DFT results

vacancy-ordered double perovskite rubidium hexachlorotellurate(IV) | PBE0@PBE | computed E_gap 4.11 eV; vs observed: optical gap = 2.38 eV (300 K, diffuse reflectance)
Ta₂NbN₃ (No. 189), +4.5% [11̄00]/[112̄0] shear strain | PW91 | computed E_gap 0.00 eV